First-principles data

## Na2PdV2O7 (C2/c)
r2SCAN+rVV10 results
density: 4.00 g cm⁻³
energy above the lowest-energy combination of other phases: 35 meV/atom
atomization energy per atom: 5.20 eV atom⁻¹

## NbOCl2 (C2)
DD-r2SCANH with spin-orbit coupling results
difference between the lowest direct and fundamental band gaps (E_dir − E_g) in DD-r2SCANH: 0.09 eV

## sulvanite-type Cu₃VTe₄ (No. 215), temperature: 600, bands: hse06, carriers: electrons, doping: 19
phonons at Γ and the response to a field (r2SCAN+rVV10) results
relative permittivity ε_r (static, AMSET input): 11.4
effective polar phonon energy: 13 meV

## Ag2GeS3 (Cmc21)
DD-r2SCANH with spin-orbit coupling results
calculated bandgap: 1.80 eV
experimental value: band gap = 1.98 eV (optical absorption edge)

## kotulskite (PdTe) (P63/mmc)
DFT-r2SCAN results
formation enthalpy: -0.36 eV atom⁻¹
experimental value: formation enthalpy = -39 kJ/mol (298 K)

## monoclinic RbSbS₂ (No. 15), (22-3) surface plane
r2SCAN+rVV10 results
remark: perhaps lowered by a distortion
surface energy per unit area: 0.29 J m-2

## triclinic K₂NaAgAl₄S₈ (No. 2), (001) surface plane
r2SCAN+rVV10 results
ionization potential (IP): 5.25 eV

## NbGe2 (I4/mmm), no spin
DFT-r2SCAN results
formation enthalpy: -0.25 eV atom⁻¹
experimental value: NbGe2 (hexagonal, P6222): formation enthalpy = -87.1 kJ/mol (298 K, derived from disproportionation temperature and thermodynamic data)

## cubic Ti₄RuOs₃ (No. 229)
DFT-r2SCAN results
volume: 14.6 Å³/atom

## TaMo (P4/nmm), (113) surface
DFT-r2SCAN results
WF: 3.79 eV

## monoclinic Cu₂CdSiSeS₃ (No. 8)
r2SCAN+rVV10 results
formation enthalpy: -0.59 eV atom⁻¹

## B1 MgTe, temperature: 600, bands: hse06, carriers: electrons, doping: 19
strained cells' levels (r2SCAN, without spin-orbit coupling) results
electron deformation potential: 2.4 eV